First-principles data

Na2LiCa6N3Se3 in #12, (100)-plane biaxial strain: -1.5%
functional: r2SCAN
lattice parameter a: 11.14 Å
unit-cell parameter b: 6.646 Å
c-axis length: 7.913 Å
D_calc: 3.256 g/cm3
average nearest-neighbour interatomic distance: 2.401 Å
shortest bond length from Na to its first coordination sphere: 2.284 Å

OF2 in #62, P = 6 GPa
functional: r2SCAN+D3(BJ)
remark: doubtful
lattice parameter a: 9.096 Å
unit-cell parameter b: 2.799 Å
c-axis length: 4.875 Å
D_calc: 2.889 g/cm3
average nearest-neighbour interatomic distance: 1.412 Å
shortest bond length from O to its first coordination sphere: 1.411 Å

Ge3STe2 in #8
functional: r2SCAN
lattice parameter a: 7.778 Å
unit-cell parameter b: 4.068 Å
c-axis length: 9.876 Å
D_calc: 5.381 g/cm3
average nearest-neighbour interatomic distance: 2.634 Å
β angle of the conventional unit cell: 93.67 °

Ti2Nb4Mo8AlAg in #12
functional: r2SCAN
lattice parameter a: 14.95 Å
unit-cell parameter b: 4.507 Å
c-axis length: 7.815 Å
D_calc: 8.771 g/cm3
average nearest-neighbour interatomic distance: 2.714 Å
β angle of the conventional unit cell: 99.88 °

A15 V3Sn in Pm-3n, -1.2% uniaxial strain along [111]
functional: r2SCAN
lattice parameter a: 4.934 Å
D_calc: 7.510 g/cm3
average nearest-neighbour interatomic distance: 2.540 Å
shortest bond length from V to its first coordination sphere: 2.467 Å
first-shell V bond distance (max.): 3.078 Å
mean transverse strain ε_trans: 0.554 %
expt.: unstrained V3Sn (Pm-3n): a = 4.98 Å (diffraction)

SmSF in #129, P = 4 GPa
functional: PBEsol
lattice parameter a: 3.802 Å
c-axis length: 6.747 Å
D_calc: 6.858 g/cm3
average nearest-neighbour interatomic distance: 2.562 Å
shortest bond length from Sm to its first coordination sphere: 2.443 Å
first-shell Sm bond distance (max.): 2.443 Å
expt.: SmSF (PbFCl type, P4/nmm) at ambient pressure: a = 3.87, c = 6.88 Å (X-ray powder diffraction); SmSF (tetragonal PbFCl type, P4/nmm) at ambient pressure: density = 6.49 g/cm³ (X-ray density)

TaAs2 in C2/m, -1% biaxial strain in the (001) plane
functional: r2SCAN
lattice parameter a: 9.274 Å
unit-cell parameter b: 3.388 Å
c-axis length: 7.809 Å
D_calc: 10.27 g/cm3
average nearest-neighbour interatomic distance: 2.588 Å
shortest bond length from Ta to its first coordination sphere: 2.659 Å
expt.: TaAs2 (monoclinic OsGe2-type, C2/m): a = 9.337, b = 3.385, c = 7.771 Å (C2/m setting, powder XRD, on the paper's own axes); unstrained TaAs2 (NbAs2 type, C2/m): density = 10.34 g/cm³ (X-ray density, X-ray diffraction)

Sr4SSe3 in #123
functional: HSE06
lattice parameter a: 4.397 Å
c-axis length: 12.43 Å
D_calc: 4.280 g/cm3
average nearest-neighbour interatomic distance: 3.076 Å